First-principles data

- Ag$_{2}$Sb$_{2}$MnSe$_{6}$ (C2, No. 5), C2-type order, 44% pairs of dissimilar atoms: PBEsol+DMFT calculated energy band gap 0.0 eV
- ordered ScRh$_{2}$Ga$_{0.5}$Al$_{0.5}$ (P4/mmm, No. 123): HSE06 hybrid DFT calculated energy band gap 0.0 eV
- HgSb$_{2}$SeSCl$_{2}$ (Cm, No. 8), +2% (100) biaxial strain, out-of-plane dimension fixed: GW (G0W0@HSE06) calculated energy band gap 2.4 eV
- ZrAuF6 (Fm-3m): MVS calculated energy band gap 0.0 eV
- HgInPSe (R3m, No. 160): HSEsol calculated energy band gap 0.5 eV
- Co$_{2}$PtPd (Pmmm, No. 47): r2SCAN meta-GGA calculated energy band gap 0.0 eV
- Cd$_{2}$ZnS$_{3}$ (Cc, No. 9): MN15-L calculated energy band gap 2.1 eV
- La$_{2}$Hf$_{2}$O$_{5}$Se$_{2}$ (I4/mmm, No. 139), +1.5% (001) biaxial strain: r2SCAN meta-GGA calculated energy band gap 2.4 eV
- ordered PbMg$_{0.5}$Cd$_{0.5}$SnSe$_{3}$ (C2, No. 5), -1% (010) biaxial strain: Hartree-Fock calculated energy band gap 4.9 eV
- RuNi$_{2}$Pt$_{2}$Pd (P4/mmm, No. 123), -2% (001) biaxial strain: PBEsol+SOC calculated energy band gap 0.0 eV
- ZrMoSi (Pnma, No. 62): DFT-LDA calculated energy band gap 0.0 eV
- SrAg$_{2}$Te$_{2}$ (C2/c, No. 15): HISS calculated energy band gap 2.1 eV
- RhCu$_{7}$ (Fm$\bar{3}$m, No. 225), -2% (001) biaxial strain: HSE06 hybrid DFT calculated energy band gap 0.0 eV
- C$_{6}$H$_{4}$BrNO (P2$_{1}$, No. 4): evGW0@r2SCAN calculated energy band gap 2.6 eV
- LiH$_{2}$I (P2$_{1}$/m, No. 11): HSE06+D3(BJ) calculated energy band gap 5.8 eV
- ordered Ga$_{0.6}$Al$_{0.4}$P$_{0.8}$Sb$_{0.2}$ (Imm2, No. 44), +4.5% (001) biaxial strain: evGW0@PBEsol calculated energy band gap 1.2 eV
- CdTeMoO$_{6}$ (P2$_{1}$2$_{1}$2, No. 18): evGW@r2SCAN calculated energy band gap 5.5 eV; vs experiment: CdTeMoO6 (tetragonal, P-421m): band gap 3.59 eV
- Y$_{6}$Al$_{2}$O (Fm$\bar{3}$m, No. 225): HSE12s calculated energy band gap 0.0 eV
- SeO2Cl2 (Fdd2): HSE06+D3(BJ) calculated energy band gap 4.2 eV
- VS$_{2}$H (R3m, No. 160), under uniaxial strain of +2% in the [1$\bar{1}$00] direction: HSE06+D3 calculated energy band gap 1.7 eV
- C$_{6}$H$_{8}$As$_{2}$O$_{4}$ (P2$_{1}$/c, No. 14): HSE06+D3(BJ) calculated energy band gap 0.0 eV
- Tl$_{2}$PdS$_{2}$ (Cmc2$_{1}$, No. 36), constrained to the K$_{2}$PdS$_{2}$ lattice: r2SCAN meta-GGA calculated energy band gap 0.3 eV
- SnGa$_{4}$S$_{7}$ (Pc, No. 7), -2% (001) biaxial strain: HSE06 hybrid DFT calculated energy band gap 3.4 eV; vs experiment: unstrained SnGa4S7 (Pc): band gap 3.1 eV
- rhombohedral BN, applied [1$\bar{1}$00]–[11$\bar{2}$0] shear of +1.5%: DD-RSH-CAM calculated energy band gap 6.6 eV; vs experiment: unstrained BN (3-layer polytype, R3m): optical gap 5.95 eV (8 K, micro-photoluminescence)
- CaBi$_{2}$O$_{6}$ (P$\bar{3}$1m, No. 162), -0.5% (10$\bar{1}$0) biaxial strain: TM calculated energy band gap 1.4 eV
- SbP (C2/m), at 2 GPa: HSE06 hybrid DFT calculated energy band gap 0.0 eV
- NiO (R$\bar{3}$m, No. 166), under uniaxial strain of -0.75% in the [1$\bar{1}$00] direction: PBEsol+SOC calculated energy band gap 0.7 eV; vs experiment: unstrained NiO (R-3m): band gap 3.5 eV (4 K, optical reflectivity)
- MgAg2GeTe4 (Fmm2): HSE06 hybrid DFT calculated energy band gap 0.8 eV
- In$_{3}$Se$_{4}$ (R$\bar{3}$m, No. 166): HSE06+D3(BJ) calculated energy band gap 0.0 eV; vs experiment: In3Se4 (phase not stated): optical gap 0.55 eV (approximate, self-doped n-type)
- CsRbLi2SnO4 (P-1): GGA-PBEsol calculated energy band gap 2.8 eV
- Y2ScAlO6 (R-3), +1.6% uniaxial strain along [0001]: PBE0 calculated energy band gap 7.1 eV
- Mg$_{2}$PbSnSe$_{4}$ (P2/m, No. 10): TPSS calculated energy band gap 0.6 eV